## B2 CoTi(110) surface, 10.5 Å thick film
PBE results
nearest-neighbor distance averaged over all atoms: 2.504 angstrom
film thickness (nucleus to nucleus): 8.528 angstrom
minimum atomic pair distance r_min: 2.377 angstrom

## Cd6MgHg5S6Te6 (space group P31m)
PBEsol results
formation energy from the elements: -0.35 eV/atom

## GeSi3O8 (space group Immm), neutral missing Si atom (VSi) (site 1 of 2), cell size N_atoms = 36
PBE results
remark: doubtful
total spin magnetic moment of the cell: 0.273 μB
maximum local spin moment: 0.035 μB

## IrAl2 (space group P4/mmm), Fe incorporated on the Al sublattice (FeAl), 1-in-16 replacement
PBE results
density of states within about 0.4 eV of the Fermi energy: 0.368 states/eV per atom
spin polarization around the Fermi energy: -12.99 %
total spin magnetic moment of the cell: 2.842 μB
maximum local spin moment: 2.739 μB

## epsilon-TaN (space group P-62m)
PBEsol results
formation energy from the elements: -1.36 eV/atom
expt.: TaN (phase not stated): formation enthalpy = -58.2 kcal/mol (298 K)

## SnGeSSe (space group R3m), neutral missing Sn atom (VSn), relative to the pure elements, supercell of 28 atoms
SevenNet-l3i5 (machine-learned potential) results
E_form: 0.45 eV

## CuIn2Al3O8 (space group P1)
r2SCAN results
maximum local spin moment: 0.074 μB

## D03 Fe3Co(110) surface, 8.0 Å thick film
PBE results
E_surf: 2.41 J m⁻²

## WMoS4 (space group P-3m1), neutral Mo-on-W antisite (MoW), cell size N_atoms = 48
HSEsol results
calculated largest energy gap near the Fermi level: 1.329 eV
calculated E_LUMO − E_HOMO: 1.329 eV
expt.: undoped WMoS4 (alloy, P63/mmc): band gap = 1.4 eV (photoluminescence at ambient conditions)

## Ir2GeSi(100) surface (space group P2_1), 14.5 Å thick film
PBE results
E_surf: 0.97 J m⁻²

## Cd2ZnS3(100) surface (space group C2), 12.0 Å thick film
revPBE results
E_vac − E_CBM: 4.13 eV

## WMo2Si6 (space group C222)
optB88-vdW results
remark: doubtful: it includes the strain energy of another functional's geometry
formation energy from the elements: -0.18 eV/atom

## baddeleyite (ZrO2), (010)-oriented surface, 5.2 Å thick film
r2SCAN results
E_surf: 2.55 J m⁻²
expt.: ZrO2 (monoclinic, P21/c): mean surface energy = 3.4 J/m² (surface enthalpy, anhydrous surface, averaged over facets, calorimetry on nanoparticles)

## Fe5Co4Pd (space group P4/mmm)
SCAN results
density of states within about 0.4 eV of the Fermi energy: 0.568 states/eV per atom
spin polarization around the Fermi energy: -53.80 %
maximum local spin moment: 3.115 μB

## HfVN2(11-20) surface (space group P-6m2), 5.9 Å thick film
PET-OMAD-S (machine-learned potential) results
E_surf: 2.34 J m⁻²

## Ta2Nb3N5 (space group C2), (100) surface, 10.3 Å film
TPSS results
work function Φ: 3.10 eV